chalcopyrite MgSiN2 [I-42d], at 300 K by r²SCAN -> a-axis lattice thermal conductivity 66 W/m·K, lattice thermal conductivity κl in the b direction 66 W/m·K, lattice thermal conductivity along [001] 58 W/m·K; vs experimental value: MgSiN2 (Pna21): thermal conductivity = 23 W/(m K) (ceramic, 300 K), thermal conductivity = 23 W/(m K) (polycrystal, 300 K)